| Crystal | Space group | Case | measured | Theory | Remark | Result |
|---|---|---|---|---|---|---|
| TiSi | - | (100) thin film, approx. thickness 7 Å, Hf instead of the outermost Ti | - | r2SCAN+rVV10 | - | computed electronic band gap 0.00 eV |
| GeSb2Te4 | - | sheet | - | WC | doubtful | electron affinity χ 4.33 eV |
| TlVO3 | Pbcm | (010) surface, 5.5 Å film | - | AM05 | - | computed electronic band gap 3.10 eV |
| tetragonal Ga$_2$AlN$_3$ | I-4m2, No. 119 | - | Ga2AlN3 (alloy, P63mc): band gap 4.09 eV (film, photoluminescence peak) | DFT (PBE) | - | computed largest E$_g$ near the Fermi energy 2.549 eV; computed gap between the highest occupied and lowest unoccupied levels 2.549 eV |
| (100) tetragonal ZrO$_2$ surface | - | 3.6 Å thin film | ZrO2 (phase not stated): electron affinity 2.07 eV | DFT (PBEsol) | - | electron affinity χ 2.67 eV |
| monoclinic BiSb$_3$Se$_6$ | Cm, No. 8 | substitutional Si on the Sb site (site 1 of 3), 1 of 9 replaced | - | optB88-vdW | doubtful: it includes the strain energy of another functional's geometry | ΔE$_{sub}$ 0.75 eV |
| BiSbTe3 | - | neutral Bi-on-Te antisite (next to 2 Bi and 1 Sb) in a sheet, 20-atom cell | - | DFT (PBE) | doubtful: the moment doesn't fit the electron count, so bands are partly filled on this k-mesh | total spin moment m$_s$ of the cell 0.653 μ_B; maximum atom-resolved spin moment 0.052 μ_B |
| AgCuAs2Te2 | Pmn21 | Br substituting for Te (next to 3 Ag and 1 As), 1 in 8 | - | DFT (PBE) | - | a-axis lattice constant 4.228 Å; unit cell dimension b 12.99 Å; c-axis lattice parameter 6.058 Å; mean dopant–neighbour distance over the 4 closest atoms 2.838 Å; relative change in volume per atom 0.243 % |
| (100) orthorhombic CdAl$_2$ surface | Immm, No. 71 | 10.1 Å thin film | - | DFT (PBEsol) | - | γ$_{surf}$ 0.83 J/m2 |
| (11-20) rhombohedral CoNiGe$_2$Si$_2$ surface | R3m, No. 160 | 7.8 Å thin film | - | DFT (PBEsol) | - | D(E) averaged from about 0.2 eV below to about 0.2 eV above E$_F$ 0.423 states/eV per atom |
| Al2AsSb | Cm | - | - | PBE0@PBE | - | computed electronic band gap 1.77 eV |
| monoclinic Ga2S3 | Cc | (010) surface, 12.8 Å film | - | DFT-LDA | - | ionization potential 5.87 eV |
| rhombohedral InAlS$_3$ | R3c, No. 161 | - | - | DFT (PBEsol) | - | formation energy from the elements -0.83 eV atom⁻¹ |
| (11-20) rhombohedral Al$_2$CS surface | R3m, No. 160 | 3.4 Å thin film | - | DFT (PBEsol) | - | ionization potential 4.86 eV |
| (11-20) rhombohedral Hf$_2$PtNiGe$_2$ surface | R3m, No. 160 | 8.4 Å thin film | - | SevenNet-0 (machine-learned potential) | - | γ$_{surf}$ 1.47 J/m2 |
| InGaZnO4 | R3m | Hg substituting for Ga, 1 in 4 | - | DFT (r2SCAN) | - | total spin moment m$_s$ of the cell 0.999 μ_B; maximum atom-resolved spin moment 0.244 μ_B |
| (110) cubic AlP surface | - | 9.7 Å thin film | - | PET-OMat-S (machine-learned potential) | - | γ$_{surf}$ 0.89 J/m2 |
| (100) t-HfO$_2$ surface | - | 5.3 Å thin film | - | DFT (PBEsol) | - | ionization potential 4.70 eV |
| VTaNbC3 | P3m1 | Zr substituting for Nb, 1 in 4 | - | DFT-LDA | doubtful: it includes the strain energy of another functional's geometry | ΔE$_{sub}$ -0.66 eV |
| Sc2GaN3 | I4/mmm | (001) surface, 19.7 Å film | - | DFT (PBEsol) | - | electron affinity χ 3.33 eV |
| tetragonal LiF | I4/mmm, No. 139 | substitutional Cd on the Li site, +0.5% biaxial strain in the (001) plane, 1/16 doping | - | DFT-LDA | - | total spin moment m$_s$ of the cell 0.984 μ_B; maximum atom-resolved spin moment 0.437 μ_B |
| trigonal WTi$_3$N$_4$ | P-3m1, No. 164 | - | - | DFT (PBEsol) | - | D(E) averaged from about 0.4 eV below to about 0.4 eV above E$_F$ 0.430 states/eV per atom |
| WMoTe4 | Pmn21 | sheet, 2 layers | - | DFT-LDA | - | WF 4.77 eV |
| Au4N3BrCl2 | C2 | - | - | DFT (PBE) | - | mean bond length at the Cl site for 2-fold coordination 2.463 Å; mean bond length at the Br site for 2-fold coordination 2.626 Å |